Computed values

We ran PBE+D3 on B6P (space group R-3m) and found that its ΔE_f is -0.30 eV per atom. Experiment gives it a formation enthalpy of -129.7 kJ/mol (298 K, from white phosphorus; uncertainty up to 25 kcal/mol; assumed Debye temperature used, vapour equilibrium). When YNiSb (space group F-43m) is calculated with RPBE, the ΔE_f is -0.88 eV per atom. When colquiriite LiCAF is calculated with PBE+D3, the ΔE_f is -3.61 eV per atom. We ran BLYP on γ-bismuth tungstate and found that its ΔE_f is -1.78 eV per atom. Measurements on Bi2WO6 (Pca21) find a formation enthalpy of -1441 kJ/mol (oxide-melt solution calorimetry). We ran r2SCAN+rVV10, corrected for spin-orbit coupling on Sr2ZnSn2OS6 (space group P-421m) and found that its ΔE_f is -1.43 eV per atom. We ran BLYP on CsCl-type rhodium aluminide and found that its ΔE_f is -1.07 eV per atom. In experiments on it, the formation enthalpy is -212.7 kJ/mol, or -1.102 eV/atom (powder, direct synthesis calorimetry). When Mo3O8Zn2 (space group P63mc) is calculated with rVV10, the ΔE_f is -1.97 eV per atom. We ran RPBE on monoclinic zirconia and found that its ΔE_f is -3.23 eV per atom. In the lab, ZrO2 (P21/c) shows a formation enthalpy of -1094.3 kJ/mol, or -3.7806 eV/atom (monoclinic, 298 K). When rock-salt EuSe (space group Fm-3m) is calculated with r2SCANh, the ΔE_f is -2.38 eV per atom. Experimentally, it has a formation enthalpy of -392.5 kJ/mol. We ran r2SCAN on Cu3LiS4Ti (space group P-43m) and found that its ΔE_f is -0.97 eV per atom. When AlC3Ta4 (space group P63/mmc) is calculated with PBE+D3, the ΔE_f is -0.62 eV per atom. When NdB4 (space group P4/mbm) is calculated with HSE06, the ΔE_f is -0.62 eV per atom. In experiments on it, the formation enthalpy is -266 kJ/mol (give or take 0.016, at 298 K). When CsO12Se2Ta3 (space group P-3m1) is calculated with LDA, the ΔE_f is -2.42 eV per atom. When cesium tetrachloromercurate (space group Pnma) is calculated with r2SCAN, the ΔE_f is -1.67 eV per atom. We ran vdW-DF-cx on monoclinic samarium oxide and found that its ΔE_f is -3.54 eV per atom. Measurements on it find a formation enthalpy of -1815.4 kJ/mol (B-type monoclinic). We ran PBE on Fe2O4Yb (space group R-3m) and found that its ΔE_f is -1.84 eV per atom. When CaCu5-type lanthanum pentanickel is calculated with rev-vdW-DF2, the ΔE_f is -0.30 eV per atom. In experiments on it, the formation enthalpy is -0.2788 eV/atom (298 K, Al solution calorimetry). When scandium aluminate perovskite is calculated with PBE+D3, the ΔE_f is -3.34 eV per atom. We ran r2SCANh on Ni3Sn-type lanthanum trialuminide (space group P63/mmc) and found that its ΔE_f is -0.51 eV per atom. Experimentally, it has a formation enthalpy of -176 kJ/mol (powder, direct calorimetry). When 9R-barium ruthenate (space group R-3m) is calculated with BEEF-vdW, the ΔE_f is -1.84 eV per atom. We ran PBE on scheelite-type barium tungstate (space group I41/a) and found that its ΔE_f is -2.68 eV per atom. When it is measured, the formation enthalpy is -402 kcal/mol (298 K). When orthorhombic osmium diboride is calculated with PBEsol, the ΔE_f is -0.23 eV per atom. We ran r2SCAN on UO (space group Fm-3m) and found that its ΔE_f is -2.58 eV per atom. We ran r2SCANh on euclase (AlBeHO5Si) and found that its ΔE_f is -2.82 eV per atom. Experimentally, it has a formation enthalpy of -2533 kJ/mol, or -2.9169 eV/atom (euclase, 298 K).